* hcp Sc (P63/mmc), at 4.5 GPa: r2SCAN volume 23.2 Å³ per atom [lab value: Sc (P63/mmc) at ambient pressure: volume 24.81 Å³/atom (diffraction)]
* rutile-type SiO$_2$: PBEsol lattice parameter a 4.197 Å, c lattice constant 2.679 Å, density 4.229 g/cm3, mean nearest-neighbor separation 1.766 Å, minimum first-shell coordination distance d$_{min}$ of Si 1.766 Å, distance from silicon to the furthest atom in its first coordination sphere 1.816 Å [lab value: a = 4.179, c = 2.665 Å (powder), density 4.29 g/cm³ (stishovite (rutile structure), 298 K)]
* L12 In$_3$Sc: PBE volume 23.3 Å³ per atom [lab value: volume 22.18 Å³/atom (diffraction)]
* In2BP2As (I-4m2): PBEsol DOS near E$_F$ (about ±0.2 eV) 0.076 states/eV per atom, G$_H$ 32.32 GPa, Young's modulus (Voigt–Reuss–Hill average) 85.43 GPa, elastic constant C$_{11}$ 119.2 GPa, elastic constant C$_{12}$ 49.72 GPa, elastic constant C$_{13}$ 61.54 GPa
* rock-salt BaSe, -1.5% strain along [110], no Poisson relaxation: PBEsol directional harmonic mean hole mass ⟨1/m$_h$*⟩⁻¹ 0.517 mₑ, elastic strain energy 1.954 meV atom⁻¹, tension-positive uniaxial stress -1.078 GPa
* hcp Hf: PBEsol elastic constant C$_{13}$ 74.11 GPa, elastic constant C$_{33}$ 206.4 GPa, elastic constant C$_{44}$ 51.82 GPa, Hill-averaged Poisson ratio 0.289, longitudinal wave velocity of the polycrystalline aggregate 3.719 km s⁻¹, shear sound speed (polycrystalline) 2.026 km s⁻¹ [lab value: C13 66.1 GPa (α, hcp, single crystal, 298 K, adiabatic), C33 200.8 GPa (hcp, single crystal, 173 K, contains 4.1 mass% Zr), C44 55.7 GPa (hcp, 298 K), Poisson's ratio 0.26 (293 K), longitudinal speed of sound 3671 m/s, or 3.671 km/s, transverse speed of sound 2000 m/s (hcp)]
* Na (P63/mmc): r2SCAN basal-plane resistivity due to electron-phonon scattering at room temperature 2.829 uOhm cm, e-ph resistivity at room temperature (I ∥ c) 3.142 uOhm cm, electron-phonon coupling constant λ 0.167, electron mean free path λ (300 K) 48.85 nm [lab value: Na (Im-3m): electron–phonon coupling constant 0.16 (empirical, from tunnelling, Tc and specific heat); Na (bcc, Im-3m): resistivity 4.6 μΩ cm (293 K), resistivity 4.69 μΩ cm (293 K)]
* ordered Ga$_{0.5}$Al$_{0.5}$P (P-4m2), biaxial ε$_∥$ = +1%, (001) plane: r2SCAN volume 20.6 Å³ per atom
* ordered In0.5Ga0.25Al0.25As (P-42m): B3LYP calculated minimum direct band gap 1.417 eV
* zinc-blende Si$_{0.5}$Ge$_{0.5}$ (F-43m), biaxial ε$_∥$ = -0.8%, (001) plane: PBEsol volume 21.2 Å³ per atom
* ordered Ge$_{0.125}$Si$_{0.875}$ (R3m): PBEsol Debye temperature derived from elastic moduli 567.6 K
* Ru$_2$TiTa (P4/mmm): PBEsol elastic constant C$_{13}$ 218.8 GPa, elastic constant C$_{33}$ 322.6 GPa, elastic constant C$_{44}$ 96.27 GPa, intraband plasma frequency ω$_p$ (isotropic average) 4.823 eV, intraband plasma energy for polarisation parallel to the basal plane 4.710 eV, c-axis Drude plasma frequency 5.042 eV
* Ga$_3$RhLa (I4mm): PBEsol ΔE$_f$ -0.71 eV/atom
* zinc-blende ZnS (F-43m), at 6 GPa: PBEsol on HSE06 bands+SOC electron mobility (directional average, 300 K) 500.3 cm² V⁻¹ s⁻¹, hole mobility μ$_h$ at room temperature (averaged over directions) 61.03 cm² V⁻¹ s⁻¹ [lab value: ZnS (sphalerite, F-43m) at ambient pressure: electron mobility 180 cm²/(V s) (298 K); ZnS (β, zincblende, F-43m) at ambient pressure: hole mobility 10 cm²/(V s)]
* CsCl-type IrY: TPSS DOS near E$_F$ (about ±0.2 eV) 0.518 states/eV per atom, avg. Fermi velocity v$_F$ 4.667 10⁵ m/s
* cubic BiK$_3$ (Fm-3m), in the K$_3$Sb lattice: r2SCAN calculated minimum direct band gap 0.905 eV
* ordered Nb$_{0.5}$Ta$_{0.5}$Al (I4/mmm): PET-OMAD-S (machine-learned potential) softest optical mode frequency at q = 0 (negative if unstable) 199.5 cm⁻¹
* antifluorite K$_2$S, +3% strain along [111], no Poisson relaxation: PBEsol mean nearest-neighbor separation 3.196 Å, minimum first-shell coordination distance d$_{min}$ of K 3.196 Å, distance from potassium to the furthest atom in its first coordination sphere 3.259 Å
* KCl: PBEsol calculated band gap E$_g$ 5.09 eV [lab value: optical gap 7.8 eV (lowest absorption peak)]
* GaAlSb2 (P-4m2), -1.2% biaxial strain in the (001) plane: PBE+D3 directional harmonic mean hole mass ⟨1/m$_h$*⟩⁻¹ 0.090 mₑ, elastic strain energy 2.227 meV atom⁻¹, average in-plane stress (tensile positive) -1.016 GPa
* tetragonal YPO$_4$: PBEsol G$_H$ 63.31 GPa, Young's modulus (Voigt–Reuss–Hill average) 166.0 GPa, elastic constant C$_{11}$ 269.2 GPa, elastic constant C$_{12}$ 31.88 GPa, elastic constant C$_{13}$ 98.21 GPa
* Sc$_2$LuMg$_3$ (P-3m1): PBEsol volume 23.4 Å³ per atom
* BeLiSb (P4/nmm): GW (G₀W₀@PBE) calculated band gap E$_g$ 1.11 eV
* rock-salt SrS (Fm-3m), +1.5% shear strain between [001] and [110]: PBEsol compression modulus 53 GPa [lab value: unstrained SrS (Fm-3m): bulk modulus 58 GPa]